DFT results

| crystal | symmetry | system | functional | result | lab value |
|---|---|---|---|---|---|
| orthorhombic Ge$_{2}$N$_{2}$O | Cmc2$_{1}$, orthorhombic | -0.5% isotropic strain within the (001) plane | DFT (PBE) | effective mass of electrons 0.33 m_e | - |
| trigonal GeSi$_{2}$C$_{3}$ | P3m1, trigonal | in the unit cell of PbSi$_{2}$C$_{3}$ | GW (G0W0 from PBE) | calculated band gap E$_{g}$ 2.0 eV | - |
| HfZrTiN3 | P3m1 | +2% uniaxial strain along [0001] | PET-MAD-S 1.6 (machine-learned potential) | total energy per atom referenced to zero strain 3.799 meV per atom; axial stress under uniaxial loading (tensile positive) 5.475 GPa | - |
| orthorhombic ZrVSi$_{2}$ | Pmc2$_{1}$, orthorhombic | - | LAK | electronic DOS in a window of about ±0.2 eV centered on the Fermi energy 0.553 states/eV per atom | - |
| monoclinic Y$_{2}$HfSiO$_{7}$ | Cm, monoclinic | - | DFT (PBEsol) | formation energy from the elements -3.4 eV/atom | - |
| TiNbCN | P4/mmm | - | PBE+rVV10L | electronic DOS in a window of about ±0.2 eV centered on the Fermi energy 0.395 states/eV per atom; average band velocity magnitude at E$_{F}$ 6.982 10⁵ m/s | - |
| hexagonal trisodium phosphide | - | - | CHGNet 0.3.0 (machine-learned potential) | incompressibility 29 GPa | bulk modulus 26.5 GPa (hexagonal Na3As-type, powder, 300 K, XRD pressure-volume data) |
| trigonal CaZnO$_{2}$ | P3m1, trigonal | -1.5% isotropic strain within the (11$\bar{2}$0) plane | HSE06 hybrid DFT | calculated min. direct gap 3.322 eV | - |
| orthorhombic LiAuTe | Fddd, orthorhombic | [010] axis strained uniaxially by -3% | DFT (PBE) | largest Te–ligand distance in the first coordination shell 2.962 Å; average transverse strain 1.351 % | - |
| trigonal CdHgZn$_{2}$S$_{4}$ | P3m1, trigonal | +1% isotropic strain within the (10$\bar{1}$0) plane | DFT (PBEsol) | average volume per atom 22 Å^3/atom | - |
| cubic Cs$_{2}$NaNiF$_{6}$ | Fm$\bar{3}$m, cubic | - | DFT (PBE) | electronic DOS in a window of about ±0.2 eV centered on the Fermi energy 0.506 states/eV per atom; spin polarisation in the vicinity of the Fermi level 99.99 %; max. atomic spin moment m$_{s}$ 0.796 Bohr magnetons | - |
| trigonal lanthanum scandium oxide | P3m1, trigonal | in the unit cell of LaLuO$_{3}$ | r2SCAN meta-GGA | average nearest-neighbor distance 2.262 Å; average nearest-neighbor distance at the 4-coordinate Sc site 2.179 Å | - |